DFT results

optB88-vdW predicts that NaLiClBr (space group R3m) (at 0.5 gigapascals) has a volume of 21.1 Å³ per atom. PET-OMat-S (machine-learned potential) gives Ta₃NbC₂N₂ (space group P3m1) (ε_[0001] = -1%, uniaxial) a volume of 13.8 Å³ per atom. RPBE gives NiCu₂Zn (space group P4/mmm) a volume of 12.4 Å³ per atom. Experimentally, NiCu2Zn (P4/mmm) has a volume of 12.01 Å³/atom (diffraction). PBE+U predicts that Rb₂Li₃FeO₄ (space group Ibam) has a volume of 14.3 Å³ per atom. PET-OMat-S (machine-learned potential) predicts that PbCdSeTe (space group R3m) (at 4 GPa) has a volume of 27.2 Å³ per atom. PBE predicts that Y₁₁Ni₄In₉ (space group Cmmm) has a volume of 23.9 Å³ per atom. PET-OMat-S (machine-learned potential) predicts that GdGa (space group Cmcm) has a volume of 24.7 Å³ per atom. PBE predicts that CuSn₃ (space group Pm3̄m) has a volume of 24.4 Å³ per atom. PET-MAD-S 1.6 (machine-learned potential) predicts that ordered Ge₀.₂₅Si₀.₇₅O₂ (space group C2) has a volume of 14.4 Å³ per atom. PBE gives TlGaPAs (space group Pmm2) a volume of 26.1 Å³ per atom. PBE predicts that Hf₂ZrSiO₈ (space group Pmm2) has a volume of 10.9 Å³ per atom. PET-MAD-S 1.6 (machine-learned potential) predicts that TlInSSe (space group P4/mmm) has a volume of 24.9 Å³ per atom. PET-OMat-S (machine-learned potential) predicts that MgNiZn (space group Imma) (at 6 gigapascals) has a volume of 13.8 Å³ per atom. PBEsol predicts that WO3 (space group Pm-3m) (-0.5% biaxial strain in the (001) plane) has a volume of 13.6 Å³ per atom. In the lab, unstrained WO3 (P21/c) shows a volume of 13.24 Å³/atom (diffraction). r²SCAN predicts that FeCoPt2 (space group Fm-3m) (remark: not the ground state) has a volume of 14.0 Å³ per atom. PET-OMat-S (machine-learned potential) gives MnVO₃ (space group R3̄) (at 6 gigapascals) a volume of 10.7 Å³ per atom. CHGNet 0.3.0 (machine-learned potential) predicts that hawleyite (cadmium(II) sulfide) ((001) plane strained biaxially by +2%) has a volume of 26.5 Å³ per atom. When unstrained CdS (F-43m) is measured, the volume is 24.81 Å³/atom (diffraction). PBEsol predicts that Ti₈C₅ (space group R3̄m) ((112̄0) plane strained biaxially by +1%) has a volume of 12.3 Å³ per atom. PBE predicts that Fe3CdSn (space group R3m) (-0.75% biaxial strain in the (0001) plane) has a volume of 15.9 Å³ per atom. LAK gives SiGeO4 (space group F-43m) a volume of 19.1 Å³ per atom. PBE+D3(BJ) gives Ta₂WPtSe₈ (space group P3m1) a volume of 20.7 Å³ per atom. rSCAN gives L10 NiCu a volume of 10.9 Å³ per atom. PBEsol gives Hf5CN4 (space group R-3m) (+1% uniaxial strain along [0001]) a volume of 11.6 Å³ per atom. PBE+D3(BJ) predicts that CdI2-type platinum diselenide ((0001) plane strained biaxially by -0.75%) has a volume of 19.7 Å³ per atom. When unstrained PtSe2 (P-3m1) is measured, the volume is 20.18 Å³/atom (diffraction). PBE predicts that MnPbBi (space group Fddd) has a volume of 24.3 Å³ per atom. PBE predicts that SiGe₁₁ (space group P3m1) (ε_[112̄0] = -0.75%, uniaxial) has a volume of 23.4 Å³ per atom. PBE predicts that Hf₂CN (space group C2) ((001) plane strained biaxially by +1.5%) has a volume of 12.4 Å³ per atom. LDA gives RbKO (space group P4/nmm) a volume of 21.3 Å³ per atom. PBE+D3 gives Ga₄Al₃As₆Bi (space group I4̄m2) a volume of 24.6 Å³ per atom. PBE predicts that ordered InAs₀.₆Sb₀.₄ (space group R3m) has a volume of 32.3 Å³ per atom. rVV10 gives ordered Ge₀.₅Si₀.₅P (space group P3m1) (at 2 gigapascals) a volume of 22.4 Å³ per atom. PBEsol predicts that Mo₅B₆ (space group Cmmm) ((010) plane strained biaxially by +2%) has a volume of 10.0 Å³ per atom.